Computed values

formula & symmetry & case & functional & remark & result & experiment \\
\hline
KSb(BF4)F3 & P63 & - & GGA-PBE & - & computed bandgap 5.65 eV & - \\
KCrCl3 & Cc & - & a study of an altermagnet's splitting in HSE06 (with r2SCAN+U+rVV10's k-mesh correction) & from a coarse k-mesh & mean AM spin splitting at the HSE06 level 0.078 eV & - \\
NaVP2S6 & Fdd2 & - & r²SCAN & - & D_calc 2.29 g cm⁻³; E_hull (compound itself excluded from the hull) 18 meV atom⁻¹; cohesive energy per atom 3.77 eV atom⁻¹ & - \\
Sc3Zr2Ru2Al3 & I4/mmm & - & r²SCAN & - & E_f -0.51 eV atom⁻¹ & - \\
Ni3CuN & Pm-3m & - & r²SCAN & - & E_f -0.02 eV atom⁻¹ & - \\
Fe2O3 & P42/m & transition: Néel & r2SCAN+U fit to orders, Monte Carlo & - & Néel temperature from energy mapping 579 K & Fe2O3 (hematite (α, corundum type), R-3c): Néel temperature 956 K (weakly ferromagnetic below this temperature) \\
Mo5Te7Se3 & Cm & - & r2SCAN+rVV10 & - & E_f -0.43 eV atom⁻¹ & - \\
Eu3BrCl5 & P3m1 & - & r2SCAN+rVV10 & - & maximum on-site magnetic moment 6.90 μ_B; μ_0M_s 0.97 T; energy by which FM order is favored over the best competing order 1 meV per magnetic atom & - \\
NaRh2As2 & I4/mmm & - & r2SCAN+rVV10 & - & compression modulus 59 GPa & - \\
LuCuSn & F-43m & no spin & GGA-PBE & - & E_f -0.54 eV atom⁻¹ & - \\
HfGeSe & P4/nmm & - & r²SCAN & - & shear modulus μ 78 GPa; Young's modulus 192 GPa & - \\
FeB-type HfB & Pnma & - & GGA-PBE & - & compression modulus 195 GPa & - \\
Mn2Ir2Al & R-3m & - & r²SCAN & - & E_f -0.62 eV atom⁻¹ & - \\
CaSiB2O6 & I-42d & - & GGA-PBE & - & net magnetic moment μ 0.00 μ_B/atom & - \\
Ho3Al2 & P42/mnm & - & GGA-PBE & - & average volume per atom 25.4 Å³/atom & - \\
Mn2Th3Ge2O4 & I4/mmm & - & r²SCAN & - & net magnetic moment μ 0.00 μ_B/atom & - \\
EuOI & P4/nmm & - & the Hubbard-I limit (on PBEsol, with multiplets scaled to measurement) & - & charge transfer energy ΔCT from the occupied bands to the 4f shell 2.6 eV; lanthanide valence in the Hubbard-I approximation 3 & - \\
Ba2ZnBi2 & Ibam & - & r²SCAN & - & E_f -0.94 eV atom⁻¹ & - \\
VFe2B2 & P-4m2 & - & r²SCAN & - & E_f -0.48 eV atom⁻¹ & - \\
Na3Mg2SbO6 & C2/m & - & r²SCAN & - & net magnetic moment μ 0.00 μ_B/atom & - \\
CeLu2Si2C & P4/mmm & - & r²SCAN & - & D_calc 7.41 g cm⁻³; E_hull (compound itself excluded from the hull) 135 meV atom⁻¹; cohesive energy per atom 5.51 eV atom⁻¹; D(EF) 0.63 per eV per atom & - \\
CaPb2Br2F4 & P4mm & - & r2SCAN+rVV10 & - & net magnetic moment μ 0.00 μ_B/atom & - \\
Li3MnP2 & I-42d & - & r²SCAN & - & D_calc 2.35 g cm⁻³; E_hull (compound itself excluded from the hull) 52 meV atom⁻¹; cohesive energy per atom 3.15 eV atom⁻¹; D(EF) 0.21 per eV per atom & - \\
Li3NbO4 & P-3m1 & - & GGA-PBEsol & - & average volume per atom 11.8 Å³/atom & Li3NbO4 (C2/m): volume 9.39 Å³/atom (20 K, diffraction) \\